Computed values

Crystal & Symmetry & Case & experiment & Method & Remark & Theoretical lowest direct band-gap energy E_dir [eV] \\
\hline
hexagonal Na3Sb & #194 & - & band gap 1.1 eV (hexagonal, n-type photocathode) & HSE06 & - & 1.090 \\
ZnMgO2 & #141 & (001)-oriented surface, 8.5 Å thick layer & ZnMgO2 (alloy, P63mc): band gap 4.5 eV (film) & LDA & - & 2.888 \\
In2SeS & #160 & sheet, N = 2 layers & - & r2SCAN & - & 1.657 \\
YLaO3 & #164 & (11-20)-oriented surface, 5.6 Å thick layer & - & PBE & doubtful: the cell's symmetry or starting geometry may have kept it from a lower structure & 2.418 \\
matlockite-type BaHCl & - & (100)-oriented surface, 6.6 Å thick layer & - & HSE06 & - & 4.575 \\
GeBiSbTe4 & #160 & sheet, layer number N = 1 & bulk GeBiSbTe4 (trigonal, R-3m): band gap 0.2 eV & LDA & - & 1.001 \\
Al4BSb5 & #44 & - & - & HSE06@PBE & - & 1.049 \\
InScYN3 & #44 & (010)-oriented surface, 9.4 Å thick layer & - & HSE06 & - & 2.583 \\
zinc-blende SiGe & F-43m & (110) surface, 7.9 Å film, hydrogen-capped & - & HSE06 & - & 1.917 \\
Li2PbGeS4 & I-42m & (100) surface, 6.5 Å film & - & HSE06@PBE & - & 2.825 \\
HfSeTe & #156 & sheet, N = 2 layers & - & r²SCAN+D3(BJ) & - & 0.962 \\
GaInS2 & #160 & sheet, layer number N = 1 & - & HSE06@PBE & - & 2.942 \\